Simulation summary

When unstrained InS (Pnnm) is measured, the smallest direct gap is 2.44 eV (single crystal, 300 K, optical measurements). At the HSE06+D3(BJ) level, indium monosulfide (InS) in R-3m, no. 166 ((0001)-plane biaxial strain: -1%) shows a calculated smallest direct gap of 1.841 eV.
At the HSE06 level, RbCaSbI<sub>6</sub> in P312, no. 149 shows a calculated smallest direct gap of 3.278 eV.
When O2 (α, C2/m) at ambient pressure is measured, the density is 1538 kg/m³. According to HSE06+D3, α-oxygen in C2/m, no. 12 (pressurized to 3 GPa) has a lattice constant a of 5.447 Å, a lattice constant b of 3.096 Å, a lattice constant c of 3.987 Å, a density of 1.876 g/cm³, a shortest distance from O to its first shell of neighbours of 1.208 Å and a longest distance from O to its first shell of neighbours of 1.208 Å.
According to PBEsol, K<sub>2</sub>ZrH<sub>6</sub> (potassium zirconium hydride) in P-62m, no. 189 has a formation energy of -0.4 eV/atom.
According to LDA, BiSF in P6<sub>3</sub>mc, no. 186 has a formation energy of -1.3 eV/atom.
At the r²SCAN level, the Ca-Ir-Sn compound CaIrSn in P4/nmm, no. 129 ((001)-plane biaxial strain: -1.5%) shows a lowest optical phonon at the zone centre (negative if imaginary) of 89.80 cm⁻¹.
According to HSE06, ordered LiIn<sub>0.5</sub>Al<sub>0.5</sub>SeS in C2, no. 5 has a calculated band gap of 2.9 eV.
According to r²SCAN, Au<sub>3</sub>PS<sub>4</sub> in P-43m, no. 215 has a density of 7.368 g/cm³, a mean distance to the nearest neighbour of 2.247 Å, a lattice constant a of 5.529 Å and a mean distance from the Au site to its 4 nearest neighbours of 2.513 Å.
According to r²SCAN, V<sub>4</sub>GaGe (vanadium gallium germanide) in P4/mmm, no. 123 ((001)-plane biaxial strain: +2%) has a lowest optical phonon at the zone centre (negative if imaginary) of 128.1 cm⁻¹.
At the BLYP level, the Hf-Ni-Cu-In compound HfNiCuIn in F-43m, no. 216 shows a lowest optical phonon at the zone centre (negative if imaginary) of 114.5 cm⁻¹.
According to HSE06, Rb2MgO2 in Ibam has a transverse speed of sound in a polycrystal of 1.820 km/s and an elastic Debye temperature of 227.6 K.
At the r²SCAN level, ordered Sc<sub>0.5</sub>In<sub>0.25</sub>Al<sub>0.25</sub>N in C2/m, no. 12 (uniaxial ε_[100] = -2.4%, ε<sub>⊥</sub> = 0) shows a lowest optical phonon at the zone centre (negative if imaginary) of 167.3 cm⁻¹.
At the HSE06 level, TiSiC<sub>2</sub> in P3m1, no. 156 (pressurized to 3 GPa) shows a calculated band gap of 1.7 eV.
At the DD-r2SCANH+SOC level, Rb<sub>2</sub>CaThO<sub>4</sub> (rubidium calcium thorium oxide) in P2/m, no. 10 shows a calculated band gap of 5.9 eV.
At the PBEsol level, BaTeI in Immm, no. 71 shows a calculated smallest direct gap of 0.990 eV.
As measured, BN (hexagonal (layered), P63/mmc) has a smallest direct gap of 6.42 eV (film, 300 K, photocurrent excitation spectroscopy). According to HSE06, r-boron nitride in R3m, no. 160 (+3% [11-20] uniaxial strain) has a calculated smallest direct gap of 5.991 eV.